Simulation summary

AgC6 [P6/mmm, #191] | PET-OMAD-S (machine-learned potential) | volume 13.0 Å^3/atom
K2Ge2CS [P3m1, #156] | SevenNet-l3i5 (machine-learned potential) | volume 21.5 Å^3/atom
ordered Ti0.5Hf0.5 [R-3m, #166] | PET-OMAD-S (machine-learned potential) | volume 19.2 Å^3/atom
GaLu3O6 [R3] | DFT-PBE | volume 13.0 Å^3/atom
NiPdPtFe [Pmmm, #47], ε_biax = +0.75% in the (010) plane | DFT (LDA) | volume 12.8 Å^3/atom
Hg2Sb2Te5 [P3m1, #156], P3m1 chemical order, 43% hetero-pairs | DFT-PBEsol | volume 29.3 Å^3/atom
B2 ScCd [Pm-3m] | DFT-PBEsol | volume 21.2 Å^3/atom
PtO2 [P6_3mc, #186], -2% axial strain in the [1-100] direction | PBE+D3(BJ) | volume 12.0 Å^3/atom
CuMgNa4 [I422, #97] | DFT-PBEsol | volume 27.6 Å^3/atom
Nb2TaPbO6 [Amm2, #38] | DFT (LDA) | volume 12.4 Å^3/atom
VNbRu2N4 [Cm, #8], ε_biax = -1.2% in the (001) plane | DFT (r2SCAN) | volume 9.8 Å^3/atom
NiSb [F-43m, #216] | DFT-PBEsol | volume 22.2 Å^3/atom [expt.: NiSb (P63/mmc): volume = 17.28 Å³/atom (diffraction)]